Calculated properties

## ZrPCl (space group P3m1), +1.6% biaxial strain in (0001), no Poisson relaxation
PBE+D3(BJ) results
theoretical minimum direct band gap: 1.953 eV

## Zr$_3$Si$_5$C$_8$ (space group P$\bar{4}$), +1.5% (100) biaxial strain
HSE06@PBE results
theoretical minimum direct band gap: 1.136 eV

## SiO2 (space group P6222), +1.2% shear strain between [0001] and [11-20]
vdW-DF2 results
theoretical minimum direct band gap: 5.684 eV
measured: unstrained SiO2 (P42/mnm): optical gap = 8.75 eV (single crystal, 290 K, optical absorption threshold)

## hexagonal Ge2Sb2Te5 (space group P-3m1)
GW (G₀W₀@PBE) results
theoretical minimum direct band gap: 0.360 eV
measured: optical gap = 0.5 eV (hexagonal)

## PbSiN$_2$ (space group R3m)
HSE06@PBE results
theoretical minimum direct band gap: 2.255 eV

## CdI$_2$, atomically thin sheet
vdW-DF-C09 results
theoretical minimum direct band gap: 2.853 eV

## K$_2$AgVSe$_4$ (space group Fddd)
TPSS results
theoretical minimum direct band gap: 1.173 eV

## GaTe, atomically thin sheet, constrained to the GaSe lattice
LDA (VWN) results
theoretical minimum direct band gap: 2.090 eV

## 2H-SiC (space group P63mc)
GW (G₀W₀@PBEsol) results
theoretical minimum direct band gap: 4.973 eV
measured: SiC (3C, F-43m): smallest direct gap = 6.0 eV (298 K)

## ordered Mg$_{0.25}$Zn$_{0.75}$S$_{0.5}$Se$_{0.5}$ (space group P3m1), pressure: 8 GPa
HSE06@PBE results
theoretical minimum direct band gap: 3.309 eV

## ordered MoS$_{0.5}$Se$_{1.5}$ (space group P3m1)
rev-vdW-DF2 results
theoretical minimum direct band gap: 1.107 eV

## rock-salt KCl, pressure: 4 GPa
HSE06@PBE results
theoretical minimum direct band gap: 7.026 eV
measured: KCl (Fm-3m) at ambient pressure: band gap = 8.7 eV